Computed values

| Compound | Symmetry | Functional | Volume [Å³ per atom] | lab value |
|---|---|---|---|---|
| LaBiOSe₂ | P4/nmm | DFT (PBEsol) | 24.5 | - |
| CsCl-type MnRh | - | DFT-LDA | 12.9 | volume = 14.20 Å³/atom (diffraction) |
| ScGaAlN3 | I4mm | CHGNet 0.3.0 (machine-learned potential) | 10.1 | - |
| HfSiSe | P4/nmm | DFT (PBEsol) | 17.7 | volume = 18.27 Å³/atom (diffraction) |